DFT results

r2SCAN+D3(BJ) run on Ti4CO in I41md, (110) surface, 9.9 Å film finished: N(E) within ~0.2 eV of EF = 0.950 states/eV per atom
HSE06 run on Ni4Au2Si7, (001) film, about 8 Å thick, with Pd for the outermost Ni finished: calculated band gap = 0.0 eV
MACE-MPA-0+D3(BJ) (machine-learned potential) run on In₈P₇Sb in R3m, neutral copper in an interstitial position, 48-atom cell, from the pure elements finished: formation enthalpy = 1.1 eV
rev-vdW-DF2 run on Mg₂Sn₂GeO₈ in C2/m, neutral oxygen monovacancy (next to 1 Ge), 26-atom cell finished: calculated widest band gap in the vicinity of the Fermi level = 1.402 eV, calculated HOMO-LUMO gap = 1.402 eV
r2SCAN run on YPd₃Se₄ in Pm-3n, neutral palladium monovacancy, 32-atom cell, from the pure elements finished: formation enthalpy = 0.4 eV
PBEsol+D3(BJ) run on BaSiTe₃ in P-1, (001)-oriented surface, 7.9 Å film finished: ionization energy = 5.0 eV
GAM run on ZrAu₂Ga in Fm-3m finished: volume = 19 Å^3/atom
r2SCAN run on LaZnSbO in R-3m, neutral oxygen monovacancy, 32-atom cell, from the pure elements finished: formation enthalpy = 6.4 eV
PBEsol run on Föppl-structure LiO finished: a-axis lattice constant = 3.125 Å, c = 7.558 Å [experimental value: a = 3.183, c = 7.726 Å (diffraction)]
LDA+U run on MnFe₂F₈ in I-42m, (101)-oriented surface, 8.7 Å film (remark: not the ground state) finished: ionization energy = 8.7 eV
r2SCAN run on CdSnAsSb in R3m, (11-20)-oriented surface, 8.9 Å film finished: average nearest-neighbor distance ⟨dNN⟩ = 2.637 Å, vertical distance between the film's topmost and bottommost nuclei = 7.407 Å, minimum distance between any two atoms = 2.509 Å
r2SCAN run on Nb3Mo2CrC6 in C2/m (remark: doubtful: it includes the strain energy of another functional's geometry) finished: enthalpy of formation = -0.1 eV atom⁻¹
HSE06 run on Pd8Al in I4/mmm (remark: doubtful: it includes the strain energy of another functional's geometry) finished: enthalpy of formation = -0.4 eV atom⁻¹
rev-vdW-DF2 run on ZrSn₂PtS₈ in C2/m, substitutional bismuth on the tin site, 1 in 4 finished: calculated HOMO-LUMO gap = 0.000 eV
MACE-MPA-0 (machine-learned potential) run on ScNi₄Cu in F-43m, neutral nickel monovacancy, 24-atom cell, from the pure elements finished: formation enthalpy = 1.5 eV
r2SCAN run on Ta₃TiRu₂Rh₂Co₄Al₄ in Fmm2 finished: magnetization M = 0.3 μB per atom
PBEsol run on TlSe-type TlInTe₂, (101)-oriented surface, 5.4 Å film finished: surface energy per unit area = 0.2 J/m^2
r2SCAN+rVV10 run on NiAg₂Cu₄ in R3m, (11-20)-oriented surface, 4.0 Å film finished: magnetization M = 0.1 μB per atom
vdW-DF3-opt2 run on W₂B in I4/mcm, substitutional fluorine on the boron site, 1 in 8 (remark: doubtful: it includes the strain energy of another functional's geometry) finished: ΔE_sub = 3.1 eV
PET-MAD-S 1.6 (machine-learned potential) run on WMoSe₂Te₂, neutral tungsten-on-molybdenum antisite in a sheet, 36-atom cell, from the pure elements finished: formation enthalpy = 0.6 eV
LAK run on Li8NbO6 in R-3, S substituting for O, 16.7% S (remark: doubtful: a missing or small moment may come from starting with too little spin, or none) finished: N(E) within ~0.4 eV of EF = 0.234 states/eV per atom
MS-B86bl run on In₂Sn in C2/m, (100)-oriented surface, 10.0 Å film (remark: doubtful: it includes the strain energy of another functional's geometry) finished: surface energy per unit area = 0.4 J/m^2
r2SCAN run on RbAcIn2Br6 in R3, Tl substituting for In (site 1 of 2), 1 in 6 finished: a-axis lattice constant = 8.420 Å, c = 20.88 Å, mean dopant-site bond length (CN = 6) = 3.343 Å, atomic volume change ΔΩ/Ω0 = 0.031 %
PBEsol run on Y₃Pd₂ in P4/mbm, (100)-oriented surface, 11.5 Å film finished: surface energy per unit area = 1.3 J/m^2
rVV10 run on HfNbPtS₆ in P3m1, neutral sulfur-on-hafnium antisite, 36-atom cell, from the pure elements finished: formation enthalpy = 6.2 eV
HSE06 run on SrRhZn, (100)-cut slab, about 9 Å thick (on the ordered crystal's own axes), with Co for the outermost Rh finished: calculated band gap = 0.0 eV
HSE06 run on spinel Si₃N₄, substitutional palladium on the silicon site (6-fold site), 4.17% Pd finished: a-axis lattice constant = 7.743 Å, mean dopant-site bond length (CN = 6) = 1.996 Å, atomic volume change ΔΩ/Ω0 = 1.260 %
r2SCAN+rVV10 run on antiperovskite Mn₄N in Pm-3m, substitutional indium on the manganese site (12-fold site), 1 in 32 finished: N(E) within ~0.4 eV of EF = 0.702 states/eV per atom, spin polarization P close to the Fermi level = -41.96 %, cell spin magnetic moment = 106.2 μB, highest spin moment of any atom = 4.010 μB
r2SCAN+SOC run on Ga₄Al₂P₃Sb₃ in P3m1, substitutional silicon on the gallium site (site 2 of 4), 1 in 12 (remark: doubtful) finished: ΔE_sub = 1.2 eV
MACE-MPA-0 (machine-learned potential) run on Ti₅Ni₃ in Im-3m finished: enthalpy of formation = -0.2 eV atom⁻¹
HSE06 run on MnPt3Sb8 in R-3, (0001) surface, 11.1 Å film (remark: not the ground state) finished: calculated band gap = 0.0 eV
r2SCAN run on MnAl in Pmma, (100) surface, 8.5 Å film finished: calculated band gap = 0.0 eV